Simulation summary

r2SCAN+rVV10 gives Ni2La2Ca in Cmmm a formation energy of -0.19 eV/atom.
r²SCAN gives a neutral Zn vacancy in TlZnCl3 in C2/m (30-atom cell) a calculated largest energy gap near the Fermi level of 3.478 eV and a calculated E_LUMO − E_HOMO of 0.422 eV.
PET-OMat-S+D3(BJ) (machine-learned potential) gives Zn4Hg4SeSTe6 in P1 a polycrystalline shear modulus in the Voigt-Reuss-Hill approximation of 15.67 GPa, a Hill-averaged Young's modulus of 42.16 GPa, a maximum phonon frequency at Γ (simulation cell) of 271.5 cm^-1, an alloy formation enthalpy from the Cm parent compounds Hg2Zn2STe3 and Hg2Zn2SeTe3 of -0.063 meV per atom, a Poisson's ratio (Voigt–Reuss–Hill average) of 0.345 and a speed of sound (longitudinal, polycrystalline) of 3.126 km s⁻¹.
r2SCAN+D3(BJ) gives SnPd7P2 in Fmmm (remark: doubtful: it includes the strain energy of another functional's geometry) a formation energy of -0.55 eV/atom.
r²SCAN gives In5Ir2(001) in C2/c (film 7.6 angstroms in thickness) a specific surface energy of 0.91 J/m².
PET-OMat-S (machine-learned potential) gives Co5Mn6Ge in Cmmm a minimum optical phonon frequency ω_min at the Γ point (imaginary modes negative) of 97.34 cm^-1.
GGA-PBEsol predicts that neutral Si_C (site 2 of 2) in GeSi11C2 in Cm (cell size N_atoms = 28) has a N(E) within ~0.4 eV of E_F of 0.076 states/eV per atom.
HSE06 gives Ag2SeO4 in Fddd a unit-cell parameter a of 6.059 angstrom, a b-axis length of 11.08 angstrom, a lattice parameter c of 12.79 angstrom, a crystal density of 5.547 g cm⁻³, a mean nearest-neighbor separation of 1.850 angstrom and a shortest nearest-neighbor distance of 1.645 angstrom. Experimentally, it has a = 6.053, b = 10.39, c = 13 Å (diffraction, on the paper's own axes).
GGA-PBEsol predicts that MoZnN2 in P6_3mc has a formation energy of -0.44 eV/atom.
r2SCAN+SOC gives Ga2PdRhLa in P4/nmm a formation energy of -0.90 eV/atom.
LDA predicts that HgBa2PSb(010) in P2_1/m (film 11.7 angstroms in thickness) (remark: doubtful: it includes the strain energy of another functional's geometry) has a specific surface energy of 0.71 J/m².
GGA-PBEsol predicts that S_N (site 3 of 3) in HfTi2CN2 in P-3m1 (1 out of 16) has a substitution energy of 3.07 eV.
r²SCAN predicts that neutral Nb_Cu in CuRh2Nb in P4/mmm (cell size N_atoms = 32) has a N(E) within ~0.4 eV of E_F of 0.428 states/eV per atom.
r²SCAN predicts that CuCs2BrCl6(100) in I4/mmm (film 15.0 angstroms in thickness) has a specific surface energy of 0.13 J/m².
TM gives Li8Be4SnGe3 in P-43m an atomic volume of 12.4 Å3/atom.
r²SCAN predicts that neutral V_Pd (site 1 of 3) in In3Pd4MgBa2 in P-4m2 (supercell size: 30 atoms, reference: pure elements) has a formation energy of 1.06 eV.